crystal & symmetry & case & functional & remark & result & expt. \\
\hline
monoclinic Ti$_{2}$Se$_{3}$ & P2$_{1}$/m & neutral point defect $\mathrm{Ti_{i}}$, 30-atom supercell, Se-rich conditions & mBEEF & doubtful: it includes the strain energy of another functional's geometry & ΔE$_{f}$ 2.61 eV & - \\
Sr2TiAlO6 & Fm-3m & neutral O vacancy, 40-atom cell, from the pure elements & DFT-HSE06 & doubtful: it includes the strain energy of another functional's geometry & ΔE$_{f}$ -1.48 eV & - \\
monoclinic Bi$_{4}$MoWO$_{12}$ & Cm & - & SG4 & doubtful & conduction-band effective mass 4.58 mₑ & - \\
α-Cu3V2O8 & P-1 & (001) surface, 18.2 Å film & DFT-PBEsol & - & theoretical band-gap energy 0.00 eV & bulk Cu3V2O8 (P-1): band gap = 2.18 eV (powder, diffuse reflectance) \\
tetragonal RuIr$_{2}$NiAl$_{4}$ & P4mm & point defect $\mathrm{Ag_{Ir}}$ (14-fold site), substitution level 1/8 & AM05 & - & N(E) within ~0.4 eV of E$_{F}$ 0.323 states/eV per atom & - \\
Rb2BaCd2Se2S2 & Cm & - & AK13 & - & conduction-band effective mass 0.70 mₑ & - \\
orthorhombic Co$_{2}$Pd$_{2}$Ni$_{3}$ & Imm2 & - & DFT-r2SCAN & - & a-axis lattice constant 2.581 Å; unit-cell parameter b 3.593 Å; c 18.12 Å; ρ$_{calc}$ 10.01 g/cm^3; mean distance to the closest neighbouring atom 2.482 Å; minimum atomic pair distance r$_{min}$ 2.374 Å & - \\
tetragonal FeGe$_{2}$ (iron digermanide) & I4/mcm & point defect $\mathrm{Cu_{Ge}}$, substitution level 1/16 & DFT-r2SCAN & - & N(E) within ~0.4 eV of E$_{F}$ 0.405 states/eV per atom; spin polarization near E$_{F}$ -11.82 %; total magnetization of the cell 14.11 μB; maximum local spin moment 2.104 μB & - \\
AgCd2GaS2Se2 & Cm & - & evGW@r2SCAN & - & theoretical maximum gap around the Fermi energy 0.911 eV; theoretical HOMO-LUMO energy gap ΔE$_{HL}$ 0.911 eV & - \\
orthorhombic AuSnBi$_{2}$ & Pmmn & (100) face, 3.9 Å thin film & optB88-vdW & doubtful: it includes the strain energy of another functional's geometry & E$_{surf}$ 0.43 J/m^2 & - \\
Sn2Pt2SSe7 & Cm & sheet, 2 layers & DFT-HSE06 & doubtful & ionization potential 6.18 eV & - \\
monoclinic In$_{4}$Ga$_{4}$N$_{7}$As & Pm & - & GFN1-xTB (tight binding) & - & Hill shear modulus 28.17 GPa; modulus of elasticity (Hill average) 75.70 GPa; isotropic Poisson ratio (VRH) 0.344; empirically estimated Vickers hardness 4.253 GPa & - \\